With vdW-DF-cx, we obtain for a 2D sheet of trigonal WSSe (space group P3m1, trigonal) (3 layers) a calculated electronic band gap of 0.56 eV. When WSSe (P3m1) is measured, the optical gap is 1.9 eV (film, 1 layer, 0 K, photoluminescence).

Calculations on a sheet of InGa5Se4S2 (space group Cm) (1 layer) with PBE+D3(BJ) yield an energy of cleavage of 0.30 J/m².

With DFT (PBE), we obtain for neutral V_{Si} in monoclinic indium disilicate (In₂Si₂O₇) (space group C2/m, monoclinic) (33-atom cell, from the pure elements) a defect formation energy of 14.92 eV.

Calculations on cubic BaTiO3 (space group Pm-3m) with DFT-LDA yield a calculated electronic band gap of 1.76 eV. In experiments on it, the band gap is 3.41 eV (thermal gap from high-temperature equilibrium conductivity (above 600 C), conductivity minimum vs PO2).

With HSE06@PBE, we obtain for the (100) orthorhombic Ga₂AlAs₂Sb surface (space group Pmn2₁, orthorhombic) (8.2 Å film) an E_vac − E_CBM of 3.77 eV.

Calculations on the (001) orthorhombic AlW₂ surface (space group Fmmm, orthorhombic) (19.6 Å film) with r2SCAN meta-GGA (remark: doubtful: it includes the strain energy of another functional's geometry) yield a surface energy of 3.96 J/m².

Calculations on monoclinic Li₂TaNbO₆ (space group C2, monoclinic) with revPBE yield a heat of formation of -2.54 eV/atom.

With PBE+D3(BJ), we obtain for InSbTe3 (space group C2/m) an a-axis length of 19.83 Å, a lattice constant b of 4.290 Å, a lattice parameter c of 7.309 Å, a mass per unit volume of 6.678 g/cm3, a mean nearest-neighbour distance of 2.975 Å and a β (conventional cell) of 97.88 degrees.